Calculated properties

With DFT-HSE06, we obtain for orthorhombic La2InGe3Al4 (Amm2) a lowest optical phonon at the zone centre (negative if imaginary) of 51.15 cm⁻¹.

With DFT-PBEsol, we obtain for trigonal MnTiBa2Se6 (P-3m1) (remark: not the ground state; without LO-TO splitting) a highest zone-center phonon frequency of 289 cm-1.

With DFT-HSE06, we obtain for trigonal Sn2Co2Ge (P-3m1) (with the lattice vectors of Co2Al2Ge) (remark: without LO-TO splitting) a highest zone-center phonon frequency of 348 cm-1.

Measurements on HfS2 (P-3m1) at ambient pressure find a highest zone-centre phonon of 338 cm⁻¹ (Raman at room temperature). Calculations on CdI2-type HfS2 (1 GPa) with r2SCAN+D3(BJ) (remark: without LO-TO splitting) yield a highest zone-center phonon frequency of 342 cm-1.

With DFT-HSE06, we obtain for CaB2HfO6 (R-3c) (-1.2% biaxial strain in the (0001) plane) a theoretical band gap of 6.98 eV.

Calculations on orthorhombic Al4InSbAs4 (Imm2) (biaxial ε_∥ = +0.5%, (001) plane) with DFT-HSE06 yield a theoretical band gap of 1.64 eV.

Calculations on tetragonal GeSi11 (P-4m2) with DFT-PBEsol yield a volume of 20.3 Å³/atom.

With DFT-r2SCAN, we obtain for tetragonal Fe2LaC2 (I4/mmm) (biaxial ε_∥ = +3%, (001) plane) a strain normal to the (001) plane of -3.075 %.

Calculations on rhombohedral IrKS2 (R3m) with DFT-PBEsol yield a lowest optical phonon at the zone centre (negative if imaginary) of 104.9 cm⁻¹.

Calculations on B2Al4AsSb5 (P3m1) with DFT-PBEsol yield a volume of 24.3 Å³/atom.

With DFT (LDA), we obtain for trigonal KGeP (P3m1) an elastic Debye temperature of 320.8 K.

With DFT-r2SCAN, we obtain for Au4CuAl (Cmmm) a volume of 16.0 Å³/atom.

Calculations on orthorhombic PtScMg (Cmcm) (biaxial ε_∥ = -1.5%, (001) plane) with rev-vdW-DF2 yield a volume of 18.4 Å³/atom.

With LAK, we obtain for hexagonal SrCd2Br6 (P-62m) a mean electron effective mass of 0.25 m_e.

With PET-OMAD-S (machine-learned potential), we obtain for orthorhombic CdSiPAs (I212121) (remark: without LO-TO splitting) a highest zone-center phonon frequency of 455 cm-1.

With DFT-r2SCAN, we obtain for cubic GaLiAg2F6 (Fm-3m) (with the lattice vectors of K2LiGaF6) a lowest optical phonon at the zone centre (negative if imaginary) of -98.63 cm⁻¹, a mean electronic relative permittivity of 2.635, a long-wavelength refractive index (mean over directions) of 1.623 and a birefringence (extraordinary less ordinary index) of 0.000.

Calculations on ZnCd5Se6 (P31m) with optB86b-vdW yield a theoretical band gap of 0.57 eV.

Calculations on InAl2P3 (I-4m2) (+3% uniaxial strain along [001]) with DFT (LDA) yield a volume of 21.9 Å³/atom.

Calculations on Y3Au2Ga (P4/mmm) (-0.75% uniaxial strain along [100]) with r2SCAN+SOC yield a theoretical band gap of 0.00 eV.

Calculations on tetragonal Ru2GaV (P4/mmm) with DFT-HSE06 (remark: without LO-TO splitting) yield a highest zone-center phonon frequency of 277 cm-1.

Calculations on cubic CuBC4N4 (P-43m) (-4.5% [001] uniaxial strain, lateral dimensions fixed) with EV93 yield a mean electronic relative permittivity of 3.280, a long-wavelength refractive index (mean over directions) of 1.811 and a birefringence (extraordinary less ordinary index) of -0.037.

Calculations on tetragonal Al4Co6NbTa (I4/mmm) (biaxial ε_∥ = -2.25%, (001) plane) with DFT-r2SCAN yield a density of states within about 0.4 eV of the Fermi level of 0.445 states/eV per atom, an energy relative to the unstrained cell of 15.29 meV/atom and a mean in-plane stress, positive in tension of -9.052 GPa.

With DFT-r2SCAN, we obtain for ZnY2O4 (Cmcm) a hole mass (harmonic mean over directions) of 1.241 m_e.

Calculations on tetragonal Ba4H4At3Cl (I4mm) with DFT-r2SCAN yield a formation energy of -1.53 eV/atom.

Calculations on monoclinic Sc2Ag2SSe3 (C2) with DFT-PBEsol yield a volume of 25.7 Å³/atom.

Calculations on hexagonal MoWS4 (P-6m2) (biaxial ε_∥ = +1.5%, (0001) plane) with GFN1-xTB (tight binding) (remark: doubtful: it relaxed to a cell whose proportions differ from the given one's by over 8%) yield a volume of 17.7 Å³/atom.

With optB88-vdW, we obtain for orthorhombic Cu5Ag (Pmmm) a theoretical band gap of 0.00 eV.

With rVV10, we obtain for rhombohedral PtRbF6 (R-3m) (remark: doubtful: the cell's symmetry or starting geometry may have kept it from a lower structure) a density of states within about 0.2 eV of the Fermi level of 1.448 states/eV per atom.

Calculations on hexagonal Cu6PdGe (P-6m2) with MACE-MPA-0 (machine-learned potential) yield a bulk modulus of 131 GPa.

Calculations on tetragonal Ag4Mg2CaSr5 (I4/mmm) with SevenNet-l3i5 (machine-learned potential) yield a shear modulus (Hill average) of 12.62 GPa, a Young's modulus (Hill average) of 32.25 GPa, an elastic constant C11 of 40.53 GPa, an elastic constant C12 of 14.42 GPa, an elastic constant C13 of 17.82 GPa and an elastic constant C33 of 36.48 GPa.

With PET-OMAD-S (machine-learned potential), we obtain for rhombohedral OsTi (R-3m) a longitudinal speed of sound in a polycrystal of 5.338 km/s, a transverse speed of sound in a polycrystal of 2.941 km/s and an elastic Debye temperature of 401.6 K.

With MS-B86bl, we obtain for tetragonal Au2ScBa (P4/mmm) a formation energy of -0.71 eV/atom.